[AM05+U] Mg2ZnWO6 (space group R3, no. 146), substitutional calcium impurity at the magnesium site (Ca_Mg) (site 2 of 2), 1 in every 8 substituted: calculated largest eigenvalue gap in the neighborhood of the Fermi level = 3.074 eV, calculated HOMO-LUMO energy gap ΔEHL = 3.074 eV
[r2SCAN+D4] ZnTe (space group P-3m1, no. 164): calculated largest eigenvalue gap in the neighborhood of the Fermi level = 1.248 eV, calculated HOMO-LUMO energy gap ΔEHL = 1.248 eV; vs lab value: ZnTe (F-43m): band gap 2.3 eV (300 K)
[LC-ωPBE] FrK2CrO4 (space group I-42m, no. 121), neutral chromium-site vacancy (V_Cr), 32 atoms/cell (remark: doubtful): calculated largest eigenvalue gap in the neighborhood of the Fermi level = 4.643 eV, calculated HOMO-LUMO energy gap ΔEHL = 4.643 eV
[PBE0] LiBa2CuP2 (space group P-6m2, no. 187), substitutional cadmium impurity at the lithium site (Cd_Li), 1 in every 4 substituted: calculated largest eigenvalue gap in the neighborhood of the Fermi level = 0.698 eV
[DFT-PBEsol] α-Sr2CuB2O6, neutral copper-on-strontium antisite defect (Cu_Sr), 44 atoms/cell (remark: doubtful: the moment doesn't fit the electron count, so bands are partly filled on this k-mesh): calculated largest eigenvalue gap in the neighborhood of the Fermi level = 2.015 eV, calculated HOMO-LUMO energy gap ΔEHL = 0.000 eV
[hybrid DFT (HSE06)] K2FeC4O4 (space group Fddd, no. 70), neutral carbon self-interstitial (C_i), 44 atoms/cell: calculated largest eigenvalue gap in the neighborhood of the Fermi level = 2.902 eV, calculated HOMO-LUMO energy gap ΔEHL = 2.902 eV
[HSEsol] K2PdTe2 (space group C2/m, no. 12): calculated largest eigenvalue gap in the neighborhood of the Fermi level = 0.934 eV, calculated HOMO-LUMO energy gap ΔEHL = 0.934 eV
[DFT (r2SCAN)] Al3NP2 (space group P63mc, no. 186): calculated largest eigenvalue gap in the neighborhood of the Fermi level = 0.584 eV, calculated HOMO-LUMO energy gap ΔEHL = 0.584 eV
[DFT (r2SCAN)] ordered Mg0.5Hg0.5Te (space group C2/c, no. 15): calculated largest eigenvalue gap in the neighborhood of the Fermi level = 1.857 eV, calculated HOMO-LUMO energy gap ΔEHL = 1.857 eV
[HSE12s] YSc4InN6 (space group Pm), C substituting for N (next to 1 In, 3 Sc and 2 Y), 1 in 12: calculated largest eigenvalue gap in the neighborhood of the Fermi level = 1.150 eV, calculated HOMO-LUMO energy gap ΔEHL = 0.000 eV
[DD-RSH-CAM] open-framework Si (Si24) (space group Cmcm, no. 63), substitutional titanium (Ti_Si) (site 3 of 3), 1 in every 36 substituted: calculated largest eigenvalue gap in the neighborhood of the Fermi level = 0.929 eV, calculated HOMO-LUMO energy gap ΔEHL = 0.929 eV; vs lab value: undoped Si (Cmcm): band gap 1.29 eV (powder, optical absorption edge)
[hybrid DFT (HSE06)] Cd2ZnSSe2 (space group Cmc21), Mg substituting for Zn, 1 in 6: calculated largest eigenvalue gap in the neighborhood of the Fermi level = 2.040 eV, calculated HOMO-LUMO energy gap ΔEHL = 2.040 eV
[DD-r2SCANH] CsRbSn2O3 (space group R-3m, no. 166): calculated largest eigenvalue gap in the neighborhood of the Fermi level = 2.703 eV, calculated HOMO-LUMO energy gap ΔEHL = 2.703 eV
[r2SCAN+D3(BJ)] ScInAl2N4 (space group P3m1, no. 156): calculated largest eigenvalue gap in the neighborhood of the Fermi level = 1.489 eV, calculated HOMO-LUMO energy gap ΔEHL = 1.489 eV
[r2SCAN+D3(BJ)] InGa2AlSe4 (space group P3m1, no. 156), neutral aluminum-on-selenium antisite defect (Al_Se) (site 3 of 8), 48 atoms/cell (remark: doubtful: the moment doesn't fit the electron count, so bands are partly filled on this k-mesh): calculated largest eigenvalue gap in the neighborhood of the Fermi level = 0.205 eV, calculated HOMO-LUMO energy gap ΔEHL = 0.000 eV
[hybrid DFT (HSE06)] ordered PbS0.5Se0.5 (space group Pmmm, no. 47), neutral lead-site vacancy (V_Pb) (next to 4 S and 2 Se), 24 atoms/cell: calculated largest eigenvalue gap in the neighborhood of the Fermi level = 0.963 eV, calculated HOMO-LUMO energy gap ΔEHL = 0.000 eV; vs lab value: undoped PbS0.5Se0.5 (alloy, Fm-3m): band gap 0.33 eV (300 K)